Calculated properties

Within SevenNet-l3i5 (machine-learned potential), MoCr2Sn6 in C222 (remark: without LO-TO splitting) is found to have a top zone-centre optical mode of 166 1/cm.
Cs3YbF6 in Fm-3m was studied in SevenNet-0 (machine-learned potential) (remark: without LO-TO splitting), where its top zone-centre optical mode equals 375 1/cm.
cubic K3Bi in Fm-3m was studied in PET-MAD-S 1.6 (machine-learned potential) (remark: without LO-TO splitting), where its top zone-centre optical mode equals 113 1/cm.
Ti2RuFeO6 in R3 was studied in PET-OMat-S (machine-learned potential) (remark: without LO-TO splitting), where its top zone-centre optical mode equals 632 1/cm.
Within DFT-PBE, ordered CdS0.5Se0.5 in Pmn2_1 (remark: without LO-TO splitting) is found to have a top zone-centre optical mode of 262 1/cm.
NiAs-type barium oxide (-0.5% biaxial strain in the (0001) plane) was studied in DFT-r2SCAN (remark: without LO-TO splitting), where its top zone-centre optical mode equals 435 1/cm. In the lab, unstrained BaO (Fm-3m) shows a highest zone-centre phonon of 146 cm⁻¹ (infrared TO mode).
Within SevenNet-l3i5+D3(BJ) (machine-learned potential), a sheet of Ga2TeSe (remark: without LO-TO splitting) is found to have a top zone-centre optical mode of 261 1/cm.
Within DFT-r2SCAN, AgAl3 in P4/mmm (remark: without LO-TO splitting) is found to have a top zone-centre optical mode of 303 1/cm.
Within PET-MAD-S 1.6 (machine-learned potential), TaWCN in Cm (remark: without LO-TO splitting) is found to have a top zone-centre optical mode of 610 1/cm.
Within DFT (LDA), CdCl2-type nickel(II) chloride in R-3m (at 1.5 GPa) (remark: without LO-TO splitting) is found to have a top zone-centre optical mode of 291 1/cm.
Within DFT-PBE, TiSe2O6 in P2_1/c (+3% biaxial strain in the (100) plane, other dimensions held) (remark: without LO-TO splitting) is found to have a top zone-centre optical mode of 849 1/cm.
HfScN2 in P4/nmm was studied in DFT-PBE (remark: without LO-TO splitting), where its top zone-centre optical mode equals 536 1/cm.
Within PBE+D3(BJ), Ga8Te2Se3S3 in P3m1 (remark: without LO-TO splitting) is found to have a top zone-centre optical mode of 315 1/cm.
Within r2SCAN+rVV10, strontium oxide in P4/nmm (remark: without LO-TO splitting) is found to have a top zone-centre optical mode of 385 1/cm. Experimentally, SrO (Fm-3m) has a highest zone-centre phonon of 227 cm⁻¹ (infrared dielectric response).
Within MACE-MPA-0 (machine-learned potential), ordered Cd0.25Zn0.75O in P-4m2 (remark: without LO-TO splitting) is found to have a top zone-centre optical mode of 510 1/cm.
Within DFT-PBEsol, Ruddlesden-Popper Ba2ZrS4 (-0.5% biaxial strain in the (001) plane) (remark: without LO-TO splitting) is found to have a top zone-centre optical mode of 378 1/cm.
Within DFT-PBE, CuAu-I Ga0.5Al0.5As (remark: without LO-TO splitting) is found to have a top zone-centre optical mode of 358 1/cm.
CrFeP2 in P-3m1 was studied in MACE-MPA-0 (machine-learned potential) (remark: without LO-TO splitting), where its top zone-centre optical mode equals 339 1/cm.
osbornite (titanium nitride) was studied in DFT-PBE (remark: without LO-TO splitting), where its top zone-centre optical mode equals 506 1/cm.
PtCdS2 in P4/mmm was studied in MACE-MPA-0 (machine-learned potential) (remark: without LO-TO splitting), where its top zone-centre optical mode equals 279 1/cm.
cubic cesium lithium molybdate was studied in PBE+U (remark: without LO-TO splitting), where its top zone-centre optical mode equals 896 1/cm. In experiments on it, the highest zone-centre phonon is 925 cm⁻¹ (single crystal, stimulated Raman scattering).
Within DFT-PBEsol, SrHfO3 in Pnma (remark: without LO-TO splitting) is found to have a top zone-centre optical mode of 811 1/cm.
Within DFT-r2SCAN, zinc blende iron mononitride in F-43m (+1.5% biaxial strain in the (001) plane, other dimensions held) (remark: without LO-TO splitting) is found to have a top zone-centre optical mode of 631 1/cm.
PdNiSi in P3m1 was studied in MACE-MPA-0 (machine-learned potential) (remark: without LO-TO splitting), where its top zone-centre optical mode equals 351 1/cm.